DFT results

formula, space group, case, measured, method, result
gamma-Si3N4, Fd-3m, +3.6% shear strain between [001] and [110], "unstrained Si3N4 (Fd-3m): band gap = 4.85 eV (powder, soft X-ray emission and absorption)", HSE, calculated smallest direct gap 4.327 eV
HgGeF6, R-3, -, -, DD-RSH-CAM, calculated smallest direct gap 8.638 eV
Sn4GeTe5, I4, +1.12% shear strain between [100] and [001], -, HISS, calculated smallest direct gap 0.528 eV; energy relative to the unstrained cell -3.545 meV/atom; shear stress -0.425 GPa
Li2HgBr2I2, P1, -, -, GW (G0W0@r2SCAN), calculated smallest direct gap 4.352 eV
CsAgI2 (cesium silver iodide), "P4/nmm, tetragonal", -, -, HSE, calculated smallest direct gap 3.043 eV
sinoite (Si2N2O), -, -, -, GGA-PBEsol, calculated smallest direct gap 4.936 eV
In2Al3N5, R-3m, at 2.5 GPa, -, TASK, calculated smallest direct gap 3.610 eV
AuS (gold sulfide), "C2/m, monoclinic", biaxially strained by -1.5% in the (100) plane, -, r2SCAN+D3(BJ), calculated smallest direct gap 1.375 eV
BeZn2S3 (beryllium zinc sulfide), "Imm2, orthorhombic", -, -, r²SCAN, calculated smallest direct gap 3.507 eV
CaCd2ZnTe4 (calcium cadmium zinc telluride), "R3m, rhombohedral", -, -, r2SCAN+SOC, calculated smallest direct gap 1.174 eV
CuCd2InSe4 (copper cadmium indium selenide), "Cm, monoclinic", biaxially strained by -1% in the (010) plane, "unstrained CuCd2InSe4 (alloy, F-43m): band gap = 1.05 eV", SOGGA11-X, calculated smallest direct gap 2.450 eV
Sc3TaO7 (scandium tantalum oxide), "C2221, orthorhombic", -, -, HSE, calculated smallest direct gap 5.155 eV